crystal; symmetry; case; theory; remark; result; expt.
Cu2ZnSnSe4; I-42m; In substituting for Cu, 1 in 10; MACE-MPA-0 (machine-learned potential); -; energy of substitution 0.1 eV; -
HfPd5Cu2 intermetallic; C2/m; neutral palladium on the copper site (PdCu), 32 atoms per supercell, pure elements as reference; PBEsol; -; formation energy 0.4 eV; -
ε1-Cu3Ge; Pmmn; -; vdW-DF3-opt1; doubtful: it includes the strain energy of another functional's geometry; formation energy from the elements 0.0 eV atom⁻¹; -
AgInTe2 (silver indium telluride); Pna2_1; -; r²SCAN; -; formation energy from the elements -0.4 eV atom⁻¹; AgInTe2 (I-42d): formation enthalpy -115 kJ/mol (at 298 K, by electromotive force measurements)
ordered Cd0.75Hg0.25Se; Pm; -; HSE06; -; "theoretical largest Eg near the Fermi energy 1.031 eV; theoretical highest occupied to lowest unoccupied eigenvalue gap 1.031 eV"; -
Al3As2Sb; P63mc; neutral Sb vacancy, 48-atom cell; LDA; doubtful: the moment doesn't fit the electron count, so bands are partly filled on this k-mesh; "net spin magnetic moment per cell 0.579 μB; maximum local spin moment 0.151 μB"; -
B3N2As; P3m1; germanium incorporated on the arsenic sublattice (GeAs) (site 2 of 2), on 1 of 8 sublattice sites; HSE12s; -; DOS near EF (about ±0.4 eV) 0.064 states/eV per atom; -
LaCN2F; P2_1/m; -; PBEsol; -; cell volume per atom 13 A^3/atom; -
Rh2In3 intermetallic; P-3m1; (0001) surface, 21.9 Å slab; r²SCAN; -; DOS near EF (about ±0.2 eV) 0.514 states/eV per atom; -
ZrCuGaGe (zirconium copper gallium germanide); P4/nmm; neutral missing germanium atom (VGe), 32 atoms per supercell, pure elements as reference; HSE06; doubtful: it includes the strain energy of another functional's geometry; formation energy 2.7 eV; -
Cu2GeSeTe2; Imm2; (100) surface, 4.2 Å slab; HSE06; -; theoretical minimum direct band gap 1.513 eV; -
ScAg4 intermetallic; I4/m; -; LDA; -; DOS near EF (about ±0.4 eV) 0.353 states/eV per atom; -
Nb2VSi2 (niobium vanadium silicide); P4/mbm; -; PET-OMat-S (machine-learned potential); without LO-TO splitting; ω_max(Γ) 478 cm-1; -
Ru2CuAl3; Cmmm; (010) surface, 18.7 Å film; LDA; -; DOS near EF (about ±0.2 eV) 0.361 states/eV per atom; -
Sc2RuCo intermetallic; P4/mmm; palladium incorporated on the cobalt sublattice (PdCo), on 1 of 8 sublattice sites; r²SCAN+rVV10; -; DOS near EF (about ±0.4 eV) 0.526 states/eV per atom; -
Pd3AgZn intermetallic; C2/m; (001) surface, 21.1 Å slab; r²SCAN; -; "mean NN distance 2.618 Å; extent of the slab's atomic coordinates along the surface normal 20.25 Å; minimum atomic pair distance r_min 2.546 Å"; -
RbYTlInI6; R3; -; MS-PBEl; -; hole effective mass (harmonic mean over directions) 1.452 m0; -
NiAgAl3; R3m; (11-20) surface, 7.1 Å film; HSE12s; -; work function 4.1 eV; -
NaHCN2; Pbcm; neutral N-on-C antisite, 40-atom cell; BLYP; -; "net spin magnetic moment per cell 1 μB; maximum local spin moment 0.361 μB"; -
ordered Sn0.125Si0.875; P2_1/m; aluminum incorporated on the tin sublattice (AlSn), 25% Al doping; r²SCAN+SOC; -; DOS near EF (about ±0.4 eV) 0.065 states/eV per atom; -
Co3Si (cobalt silicide); Cmcm; (100) surface, 9.3 Å slab; r²SCAN; -; theoretical band gap 0.0 eV; bulk Co3Si (phase not stated): band gap 0 eV (metallic, no gap)
RhSn2 intermetallic; Fm-3m; (111) surface, 10.9 Å slab; HSE06; doubtful: it includes the strain energy of another functional's geometry; E_surf 0.9 J/m²; -
La2ZnCrO6 (lanthanum zinc chromium oxide); R-3; neutral missing chromium atom (VCr), supercell size: 40 atoms; r²SCAN; -; "average outward displacement of the defect's nearest neighbors 0.226 Å; largest displacement of a host atom 0.556 Å"; -
Na3CoO2 (sodium cobalt oxide); P4_2/mnm; magnesium incorporated on the sodium sublattice (MgNa) (11-fold site), on 1 of 24 sublattice sites; PBEsol; -; "net spin magnetic moment per cell 15.01 μB; maximum local spin moment 1.637 μB"; -